orthorhombic SiP: calculated and measured properties

Formation energy. Calculations give -0.196 eV/atom with r2SCAN0, -0.173 eV/atom with r2SCAN+D3, -0.191 eV/atom with HSE, -0.17 eV/atom with r2SCAN+D3(BJ), -0.173 eV/atom with PET-OMATPES (a learned potential that was trained on r2SCAN), at its own relaxed structure and not DFT's, -0.191 eV/atom with PBE0, -0.151 eV/atom with GGA-PBEsol, -0.173 eV/atom with GGA-PBE, -0.151 eV/atom with optB88-vdW, -0.182 eV/atom with r²SCAN, -0.141 eV/atom with rVV10, -0.169 eV/atom with BEEF-vdW, with its ensemble's spread, -0.144 eV/atom with LDA and -0.169 eV/atom with BEEF-vdW. Experiment gives -62 kJ/mol, or -0.321 eV/atom (formation enthalpy, 298 K, relative to white phosphorus) and -15 kcal/mol, or -0.325 eV/atom (formation enthalpy).

Band gap. Calculations give 2.09 eV with G0W0@r2SCAN, on the r2SCAN+rVV10 structure, 1.73 eV with GGA-PBE, 1.67 eV with r²SCAN, 3.07 eV with PBE0, 2.31 eV with QSGW, on the r2SCAN+rVV10 structure, 2.09 eV with GW (G0W0@r2SCAN), 1.04 eV with LDA, 2.24 eV with G0W0@HSE06, on the r2SCAN+rVV10 structure, 0.89 eV with PBEsol+D3, 2.04 eV with HLE17, on the r2SCAN+rVV10 structure, 1.87 eV with HSE, 1.98 eV with an optimally tuned hybrid, on the r2SCAN+rVV10 structure, 1.40 eV with r2SCAN+D3(BJ) and 1.06 eV with vdW-DF-cx. Experiment gives 1.71 eV.